Calculated properties

Experimentally, SiBr4 (P21/c) at ambient pressure has a volume of 33.91 Å³/atom (147 K, diffraction).
Task: estimate the DFT (LDA) result for SiBr₄ in C2/c (at 8 GPa).
Answer: volume per atom 22.8 Å^3/atom

Task: estimate the DFT-HSE06 result for BaSnF6 in Fm-3m (+1.6% biaxial strain in the (111) plane, other dimensions held).
Answer: average nearest-neighbor distance 2.063 Å, min. Sn–1NN distance 1.983 Å and longest Sn–neighbour distance in the first coordination sphere 1.983 Å

Task: estimate the DFT-PBEsol result for CaP₂S₄ in I4/m.
Answer: calculated band-gap energy 0.00 eV

Q: What does DFT-r2SCAN give for MnFeNi4Ga2 in P4/mmm?
A: The magnetic moment is 1.12 μ_B/atom.

Q: What does DFT-PBEsol give for NaRuO3 in R-3c (remark: not the ground state; doubtful)?
A: The volume per atom is 10.7 Å^3/atom.

Q: What does optB88-vdW give for Pt in R3̄m (-1% biaxial strain in the (0001) plane)?
A: The mean density of states in a window of roughly ±0.2 eV centred on EF is 1.683 states/eV per atom and the average band velocity magnitude at EF is 3.902 10⁵ m/s.

Q: What does r2SCAN+rVV10 give for C18H10F2N2O4 in P-1?
A: The mean density of states in a window of roughly ±0.4 eV centred on EF is 0.084 states/eV per atom.

Task: estimate the DFT-HSE06 result for CuNiCoTi in Pmmm.
Answer: K0 200 GPa

Q: What does DFT-r2SCAN give for Pd₃CoHf₂Ge₃ in Amm2 (on the lattice of Ti2CoPd3Ge3)?
A: The magnetic moment is 0.18 μ_B/atom.

Task: estimate the PET-OMAD-S (machine-learned potential) result for h-ZrRuP in P-62m (-0.5% biaxial strain in the (11-20) plane).
Answer: volume per atom 14.8 Å^3/atom

Q: What does PBEsol+D3 give for CsKZn2As2 in P-3m1?
A: The formation energy is -0.43 eV per atom.

Task: estimate the DFT-HSE06 result for Cu₅NiRh₄ in P3m1 (on the lattice of Co4NiCu5).
Answer: calculated band-gap energy 0.00 eV

Q: What does DFT-PBEsol give for GdRuGe2 in P21/m?
A: The average Gd-site bond length (15 nearest neighbors) is 3.285 Å.

Task: estimate the DFT-PBEsol result for Pd₂PtAl₅ in I4/mmm.
Answer: K0 151 GPa

Q: What does DFT-PBEsol give for Sn₂Ni₂PdRh in P4mm?
A: The volume per atom is 15.3 Å^3/atom.

When unstrained C14H4S12 (P-1) is measured, the volume is 15.67 Å³/atom (292 K, diffraction).
Task: estimate the rVV10 result for C14H4S12 in P-1 (-1.2% biaxial strain in the (010) plane).
Answer: volume per atom 14.9 Å^3/atom

Q: What does r2SCAN+rVV10 give for Pd₃Ni₃Ta₂Mg₄ in P4/mmm?
A: The formation energy is -0.30 eV per atom.

When ZrS3 (P21/m) is measured, the hole mass is 0.87 m_e (along b, nano-ARPES).
Task: estimate the GFN1-xTB (tight binding) result for ZrS₃ in P2₁/m (remark: doubtful: it relaxed to a cell whose proportions differ from the given one's by over 8%).
Answer: harmonic average of the effective mass of holes over crystal directions 1.388 m_0

Task: estimate the DFT-r2SCAN result for Sr₂As₂O₂S₃ in C2/m.
Answer: density ρ 4.099 g/cc, average nearest-neighbor distance 2.201 Å, cell length a 12.91 Å, lattice parameter b 3.785 Å, unit-cell parameter c 9.324 Å and ∠(a, c) of the conventional cell 126.3 °

Q: What does DFT-PBEsol give for Ni₇Ta in Fm3̄m?
A: The cell length a is 7.098 Å, the density ρ is 10.99 g/cc, the average nearest-neighbor distance is 2.510 Å, the min. Ni–1NN distance is 2.510 Å and the longest Ni–neighbour distance in the first coordination sphere is 2.510 Å.

Q: What does DFT-r2SCAN give for beta-Nb₂C (+1.12% shear strain between [11-20] and [1-100])?
A: The average nearest-neighbor distance is 2.182 Å, the min. Nb–1NN distance is 2.178 Å and the longest Nb–neighbour distance in the first coordination sphere is 2.217 Å.

Task: estimate the vdW-DF result for CuAg₂NiO₄ in P2/m (remark: doubtful: it includes the strain energy of another functional's geometry).
Answer: formation energy -0.53 eV per atom

Task: estimate the DFT-r2SCAN result for GeO2 in C2/m (+1% uniaxial strain along [001]).
Answer: me* 0.53 m_0

Q: What does DFT-r2SCAN give for Ti₂WTa₃C₆ in P3̄m1 (-1% uniaxial strain along [11-20])?
A: The cell length a is 3.114 Å, the unit-cell parameter c is 15.27 Å, the density ρ is 11.66 g/cc, the average nearest-neighbor distance is 2.186 Å, the min. Ti–1NN distance is 2.180 Å and the longest Ti–neighbour distance in the first coordination sphere is 2.203 Å.